Computed values

BeZnS2 [P3m1, #156] ((0001) plane strained biaxially by -1.5%) was studied in GW (G0W0 from PBE), where its computed Eg equals 4.3 eV.
BaSrZr2O6 [P4/mmm, #123] was studied in PBE0@PBE, where its computed Eg equals 5.8 eV.
InPS2Te2 [C2, #5] (-3% (001) biaxial strain, out-of-plane dimension fixed) was studied in GW (G0W0 from PBE), where its computed Eg equals 0.6 eV.
Within B3LYP, Si2GeO6 [C2] (+2.4% biaxial strain in the (001) plane) is found to have a computed Eg of 7.0 eV.
YLuO3 [P3m1] was studied in AM05, where its computed Eg equals 4.2 eV.
In3Ga2PAs4 [Imm2, #44] (applied [001]–[010] shear of +4.5%) was studied in hybrid DFT (HSE06), where its computed Eg equals 0.5 eV.
Within GW (G0W0 from LDA), SrSnO3 [R-3m, #166] (at the lattice parameters of SrTiO3) is found to have a computed Eg of 5.3 eV. In the lab, unstrained SrSnO3 (Pnma) shows a band gap of 3.9 eV (powder, 295 K, UV-Vis-NIR reflectance).
Within PBE0, Sc3In2N5 [I4/mmm] (-2% biaxial strain in the (001) plane) is found to have a computed Eg of 2.0 eV.
Sn2GeSiO8 [Cmmm, #65] (uniaxial strain ε = -3% along [010]) was studied in rSCAN, where its computed Eg equals 2.3 eV.
GeSi2N4 [P21/m, #11] was studied in PBE0@PBE, where its computed Eg equals 5.9 eV.
In2GaAlO6 [P-6m2, #187] was studied in r2SCAN+D4, where its computed Eg equals 2.5 eV.
Within DFT (PBE), Ti4NbN5 [I4/m] (-1.5% biaxial strain in the (001) plane) is found to have a computed Eg of 0.0 eV.
Within HSE06@PBE, MgCdPb2O4 [Pm] (+5.4% shear strain between [001] and [010]) is found to have a computed Eg of 3.0 eV.
Within r2SCAN+rVV10, LiScF4 [R-3m, #166] (under 3 GPa pressure) is found to have a computed Eg of 6.5 eV.
Within HSE06@PBE, SnGeSi2O8 [Pmmm] (+2.4% uniaxial strain along [010], other dimensions held) is found to have a computed Eg of 4.0 eV.
B19′ NiTi was studied in AM05, where its computed Eg equals 0.0 eV. As measured, NiTi (P21/m) has a band gap of 0 eV (martensite, metallic, no gap).
BaSc2Si2O8 [P-3c1, #165] was studied in hybrid DFT (HSE06), where its computed Eg equals 6.1 eV.
Within DFT (PBE), CaGaAl2As [P3m1] is found to have a computed Eg of 0.0 eV.
MnVSb2Br2 [Pm, #6] (at the lattice parameters of MnVAs2Br2) was studied in DFT (PBEsol), where its computed Eg equals 0.0 eV.
Within GW (G0W0 from PBE), c-BN (uniaxial strain ε = -2.4% along [110]) is found to have a computed Eg of 5.9 eV. Experiment gives unstrained BN (cubic, F-43m) a band gap of 6.4 eV.
orthorhombic tridymite (SiO2) [C2221, #20] was studied in DFT (LDA), where its computed Eg equals 5.7 eV. As measured, SiO2 (phase not stated) has a band gap of 9.0 eV (300 K).
Within HSE06@PBE, BaCaZr2O6 [P4/mmm, #123] is found to have a computed Eg of 5.1 eV.
Within DFT (PBE), In2AlAs3 [I-4m2, #119] (remark: doubtful: the gap is so narrow that the bands may be crossed or inverted) is found to have a computed Eg of 0.1 eV.
MgZn6O7 [Cm, #8] ((001) plane strained biaxially by +1.5%) was studied in PBE0@PBE, where its computed Eg equals 3.3 eV.